Compound, Space group, Case, Method, Remark, Result, experimental value
Ni₅CoMn₄, #123, -, PBE, -, volume per atom 12 Å3/atom, -
Cd₂SeTe, #129, started as Pmn21, r²SCAN+rVV10, -, calculated E_gap 0.0 eV, -
CuAl2-type In₂Ag, -, -0.8% biaxial strain in the (001) plane, LDA, -, volume per atom 21 Å3/atom, unstrained In2Ag (I4/mcm): volume = 22.17 Å³/atom (diffraction)
ReO3-type AlF₃, -, -, LDA, -, electron effective mass m* 0.56 m₀, -
Hf₅N₅O₂, #12, -1.5% uniaxial strain along [010], vdW-DF2, -, density of electronic states g(E) within roughly 0.4 eV on either side of the Fermi level 0.114 states/eV per atom; energy relative to the unstrained structure 3.916 meV per atom; axial stress under uniaxial loading (tensile positive) -6.815 GPa, -
PtSnSe₄, -, ultrathin sheet, r²SCAN, -, valence band maximum below the vacuum level 5.8 eV, -
HfZrN₂, #123, -, PET-OMat-S (machine-learned potential), -, G_H 131.8 GPa; Young's modulus E in the Hill approximation 335.7 GPa; C11 414.1 GPa; C12 208.6 GPa; C13 118.7 GPa; C33 503.2 GPa, -
AlGaAs2, P-4m2, -0.8% biaxial strain in the (001) plane, r²SCAN, -, "calculated direct gap E_g,dir 1.721 eV", -
Y3AlIn2N6, P31m, -, HSE06@PBE, -, calculated E_gap 1.7 eV, -
Ag₅Ti₃, #123, -, PBE, -, calculated E_gap 0.0 eV, -
SnSi3O8, C2/m, "-3% biaxial strain in the (010) plane, other dimensions held", r²SCAN, -, electron effective mass m* 0.45 m₀, -
Ga₂TeSe, #164, -, PBE+D3(BJ), -, volume per atom 27 Å3/atom, -
CaSr₂O₃, #164, -1.2% biaxial strain in the (0001) plane, PBE, -, length of lattice vector a 3.551 Å; c-axis length 8.881 Å; density 4.507 g/cm^3; average nearest-neighbor distance 2.514 Å; shortest center-to-vertex distance in the Ca coordination polyhedron 2.467 Å; longest center-to-vertex distance in the Ca coordination polyhedron 2.467 Å, -
TiScO₃, #167, on the lattice of ScYO3, r²SCAN, -, density of electronic states g(E) within roughly 0.2 eV on either side of the Fermi level 0.707 states/eV per atom; spin polarisation near the Fermi level 100 %; highest spin magnetic moment among all atomic sites 0.772 μ_B, -
Mo₄Se₅S₃, #8, +0.5% uniaxial strain along [010], r²SCAN+D3(BJ), -, length of lattice vector a 11.24 Å; cell length b 6.538 Å; c-axis length 7.439 Å; density 6.175 g/cm^3; average nearest-neighbor distance 2.452 Å; shortest center-to-vertex distance in the Mo coordination polyhedron 2.398 Å, -
SnZrSr₂O₆, #87, +0.75% biaxial strain in the (001) plane, PBEsol, -, volume per atom 14 Å3/atom, -
In₄TeSeS₂, #156, -, MACE-MPA-0+D3(BJ) (machine-learned potential), -, heat of formation -0.5 eV per atom, -
W₃S₄Se₂, -, ultrathin sheet, GFN1-xTB (tight binding), -, hole effective mass (harmonic mean over directions) 0.735 m₀, -
Zr₂BiLiSe₆, #25, at 1 GPa, PBEsol, doubtful, electron effective mass m* 0.56 m₀, -
Sn₂GeSiO₈, #35, "-4.5% uniaxial strain along [001], other dimensions held", PBEsol, -, average nearest-neighbor distance 1.839 Å; shortest center-to-vertex distance in the O coordination polyhedron 1.760 Å; longest center-to-vertex distance in the O coordination polyhedron 2.012 Å, -
ZnMgSe₂, #160, -, PBE+D3, -, electron effective mass m* 0.13 m₀, -
beta-AuTi₃, #223, -1% biaxial strain in the (001) plane, EAM (force field), -, volume per atom 18 Å3/atom, unstrained AuTi3 (Pm-3n): volume = 16.54 Å³/atom (diffraction)
CoGe, #221, -, PBEsol, -, density of electronic states g(E) within roughly 0.2 eV on either side of the Fermi level 0.866 states/eV per atom; ⟨v_F⟩ 3.031 10⁵ m/s; spin polarisation near the Fermi level -55.73 %; highest spin magnetic moment among all atomic sites 0.743 μ_B, -
AlWTi, #187, -, PBEsol, -, volume per atom 16 Å3/atom, -